Calculated properties

compound, space group, system, functional, remark, result, experimental value
Zn4GeSiO8, I-4, -, rigid-ion Morse (force field), -, elastic constant C44 69.07 GPa; Poisson's ratio (Hill average) 0.363; longitudinal speed of sound in a polycrystal 6.218 km/s; transverse speed of sound in a polycrystal 2.884 km/s; elastic Debye temperature 425.9 K, -
PbSrCl4, R-3m, +1.5% axial strain in the [11-20] direction, LDA, -, volume 26.8 Å³/atom, -
TlSe-type InTlS2, -, "[001], [100] shear strain component = +1.5%", PET-OMAD-S (machine-learned potential), -, energy relative to the unstrained cell 0.176 meV/atom; shear stress 0.149 GPa, -
fluorite CdF2, Fm-3m, at a pressure of 12 GPa, PBEsol, -, electron effective mass 0.38 m_e, CdF2 (Fm-3m) at ambient pressure: electron mass = 0.4 m_e
Ni2PtPdCo2, P3m1, -, r2SCAN+rVV10, -, density of states within about 0.2 eV of the Fermi level 1.006 states/eV per atom; spin polarisation near the Fermi level -71.14 %; largest spin moment on one atom 2.097 μB, -
TiN, -, -, SCAN, -, density of states within about 0.2 eV of the Fermi level 0.404 states/eV per atom; mean Fermi velocity 7.348 10⁵ m/s, -
ordered Ga0.75Al0.25As, P1, ordered Cm structure with 42% unlike-atom pairs, AM05, doubtful: it includes the strain energy of another functional's geometry, energy relative to the Pm order -0.091 meV/atom, -
Pt, -, -, PBE, -, density of states within about 0.2 eV of the Fermi level 1.891 states/eV per atom; mean Fermi velocity 4.007 10⁵ m/s, -
Cr4Mn3MgO12, Im-3, -, PBE+U, -, magnetic moment 1.15 μB/atom, -
NbFeO4, Cmmm, -, PET-OMat-S (machine-learned potential), not the ground state, volume 11.6 Å³/atom, NbFeO4 (P2/c): volume = 10.82 Å³/atom (diffraction)
PbSiGe2, P3m1, "biaxial ε∥ = +1%, (0001) plane", PET-OMAD-S (machine-learned potential), -, "energy relative to the unstrained cell 1.832 meV/atom; mean in-plane stress, positive in tension 1.116 GPa", -
CoFe6Mn, P4/mmm, ordered P4/mmm structure with 100% unlike-atom pairs, PET-OMat-S (machine-learned potential), -, volume 11.3 Å³/atom, -
ordered AlAs0.5Sb0.5, P-4m2, "biaxial ε∥ = +1%, (001) plane", SevenNet-l3i5 (machine-learned potential), -, volume 27.5 Å³/atom, -
ZrSi5C5Sn, P3m1, -, PET-OMat-S (machine-learned potential), -, volume 13.2 Å³/atom, -
ordered Ge0.5Si2.5N4, Pm, "biaxial ε∥ = +1.6%, (001) plane", PBEsol, -, volume 11.0 Å³/atom, -
ordered In0.5Ga0.5S, -, "nanosheet, using the InGaSe2 cell parameters", HSE06, -, calculated smallest direct gap 1.962 eV, -